Compound; Symmetry; Case; Theory; Remark; Result; expt.
Ruddlesden–Popper Sr₂FeO₃F; -; antiferromagnetic order between adjacent (001) planes; DFT (PBEsol); -; "unit-cell edge length a 3.808 Å; cell length c 13.17 Å; density 5.184 g cm⁻³; mean NN distance 2.160 Å"; Sr2FeO3F (P4/nmm): a = 3.866, c = 13.177 Å
Ge₃Si₃N₈; R3, no. 146; under biaxial strain of -4.5% in the (0001) plane; DFT (PBE); doubtful; harmonic mean of the directional hole effective masses 1.280 m0; -
Y₂ScAlN₄; R3m, no. 160; -; SCAN; -; average electron effective mass 0.28 m0; -
InAlO3; R3; -; DFT (PBEsol); doubtful; harmonic mean of the directional hole effective masses 2.696 m0; -
SiP₂O₇; P6₃/m, no. 176; starting from the P63 structure; DFT (PBEsol); -; total energy with respect to the P63/m structure 0.02 meV/atom; -
orthorhombic KNbO₃; -; initial structure: Pm; DFT (PBE); without LO-TO splitting; ω_max(Γ) 604 cm⁻¹; highest zone-centre phonon = 600 cm⁻¹ (orthorhombic perovskite, ceramic, 300 K, Raman)
Al₃PAs₂; P3m1, no. 156; +1% biaxial strain in (0001), no Poisson relaxation; GW (G₀W₀@PBE); -; calculated Eg^dir 2.904 eV; -
CoZnAsBr; R3m, no. 160; -; DFT-LDA; -; volume per atom 19.2 Å³ per atom; -